1. hexagonal LaPdSi [P-6m2]: PBEsol lowest ω_opt(Γ) (< 0 if imaginary) 94.16 cm⁻¹
2. ScGa2AlO6 [R-3]: r2SCAN volume 10.2 A^3/atom
3. orthorhombic NiO [Cmcm]: PBEsol+DMFT calculated VBM–CBM gap 4.43 eV [experimental value: NiO (rock-salt): band gap = 4.0 eV (approximate)]
4. monoclinic CrAsS4 [C2/m]: rVV10 N(E) within ~0.2 eV of EF 0.555 states/eV per atom, spin polarisation near the Fermi level 37.57 %, Voigt–Reuss–Hill shear modulus 19.96 GPa, Hill-averaged Young's modulus 52.18 GPa, largest local spin magnetic moment μ_spin 2.251 μB, Poisson's ratio (Voigt–Reuss–Hill average) 0.307
5. tetragonal TaNbCu3Al3 [P4mm]: HSEsol volume 14.4 A^3/atom
6. Cs4GaBr5 [I4]: PBEsol+SOC calculated minimum direct band gap 3.748 eV
7. hexagonal SrCaNI [P-6m2]: PBEsol formation energy -1.30 eV/atom
8. tetragonal NaLiSe [P4/nmm]: PBEsol static εr 10.1
9. tetragonal Ti3FeRh2 [P4/mmm]: OFR2 N(E) within ~0.4 eV of EF 0.883 states/eV per atom
10. Hg2Cd2SeTe3 [Fmm2]: optPBE-vdW Voigt–Reuss–Hill shear modulus 11.23 GPa, Hill-averaged Young's modulus 30.50 GPa, Poisson's ratio (Voigt–Reuss–Hill average) 0.358, longitudinal sound speed in the polycrystalline material 2.821 km/s, polycrystalline shear wave velocity 1.327 km/s, Debye temperature derived from elastic moduli 135.4 K
11. tetragonal Ta2Pd [P4/nmm], at p = 2 GPa: HSE12s volume 16.7 A^3/atom
12. BaPt2Zn2 [I4/mmm], +3.38% shear strain between [100] and [001]: HISS calculated VBM–CBM gap 0.00 eV
13. orthorhombic Pb3CdTe3S [Pmmm]: SevenNet-l3i5 (machine-learned potential) (remark: doubtful: the cell and its end members may not have kept one structure) ΔH_mix relative to Pb3CdS4 (Pmmm) and Pb3CdTe4 (Pmmm) 8.574 meV atom⁻¹
14. hexagonal Ti3ZnN2 [P6_3/mmc]: r2SCAN unit-cell parameter a 3.024 Å, unit-cell parameter c 17.97 Å, mass density 5.530 g/cm³, ⟨dNN⟩ 2.182 Å
15. MnGaGe [P4/nmm], -2.4% uniaxial strain along [100], other dimensions held: AM05 N(E) within ~0.2 eV of EF 0.656 states/eV per atom, spin polarisation near the Fermi level -57.79 %, largest local spin magnetic moment μ_spin 1.710 μB, applied uniaxial stress (σ > 0 for tension) -4.862 GPa [experimental value: unstrained MnGaGe (Cu2Sb type, P4/nmm): ordered moment = 1.66 μB (for Mn, M(I) site)]
16. MgZnO2 [Cmmm], -0.75% biaxial strain in the (001) plane: PET-OMAD-S (machine-learned potential) average lattice thermal conductivity at 300 K 23.71 W/m-K, direction-averaged lattice contribution to the thermal conductivity at 300 K with every element isotopically pure 25.10 W/m-K
17. orthorhombic MgCd3S2Se2 [Fmm2]: B3PW91 calculated VBM–CBM gap 2.52 eV
18. orthorhombic MoPt2 [Immm]: AM05 volume 14.7 A^3/atom [experimental value: volume = 14.77 Å³/atom (diffraction)]
19. orthorhombic In2Ga2AlSb5 [Imm2]: PBEsol Voigt–Reuss–Hill shear modulus 25.74 GPa, Hill-averaged Young's modulus 65.45 GPa, Poisson's ratio (Voigt–Reuss–Hill average) 0.271, estimated Vickers hardness (empirical correlation) 3.887 GPa, longitudinal sound speed in the polycrystalline material 3.903 km/s, polycrystalline shear wave velocity 2.187 km/s
20. cubic Zn4SiGeO8 [F-43m]: rigid-ion Morse (force field) (remark: without LO-TO splitting) highest Γ-point phonon frequency 910 cm⁻¹
21. α-Sr2CrO4 [I4/mmm]: PBEsol (remark: without LO-TO splitting) highest Γ-point phonon frequency 560 cm⁻¹
22. tetragonal ScInAl2N4 [P-4m2]: DSH calculated minimum direct band gap 3.545 eV
23. YCrSi [P4/nmm]: r2SCAN (remark: not the ground state; doubtful) volume 18.0 A^3/atom
24. monoclinic La4SeS3At4 [Cm]: PET-MAD-S 1.6+D3(BJ) (machine-learned potential) Voigt–Reuss–Hill shear modulus 10.34 GPa, Hill-averaged Young's modulus 26.61 GPa, max. Γ phonon freq. (computed cell) 271.9 cm⁻¹, ΔH_mix relative to LaSAt (R-3m) and LaSeAt (R-3m) 3.498 meV atom⁻¹, Poisson's ratio (Voigt–Reuss–Hill average) 0.287
25. monoclinic Ti4S5O [C2]: r2SCAN polycrystalline shear wave velocity 3.886 km/s, Debye temperature derived from elastic moduli 503.2 K
26. orthorhombic Ti4PtZn [Cmmm], fixed Hf4PtZn cell: HSE06 (remark: without LO-TO splitting) highest Γ-point phonon frequency 225 cm⁻¹
27. tetragonal Zn3AgCu2 [P4/mmm]: PET-OMAD-S (machine-learned potential) formation energy -0.09 eV/atom
28. tetragonal Ga3Al4As7 [I-4m2]: LC-ωPBE calculated minimum direct band gap 6.249 eV
29. Cs2Mg3Zr2S8 [P-1]: r2SCAN (remark: doubtful) effective mass of electrons 2.65 m₀
30. orthorhombic TiV2Co6Sn3 [Immm]: PBEsol lowest ω_opt(Γ) (< 0 if imaginary) 83.07 cm⁻¹
31. rhombohedral TaV2C2 [R-3m]: PBEsol volume 10.9 A^3/atom
32. chalcostibite CuSbS2, ε = +3.6% along [100], all other strain components zero: PET-OMat-S (machine-learned potential) (remark: without LO-TO splitting) highest Γ-point phonon frequency 316 cm⁻¹ [experimental value: CuSbS2 (orthorhombic chalcostibite, Pnma): highest zone-centre phonon = 332 cm⁻¹ (film, Raman spectroscopy)]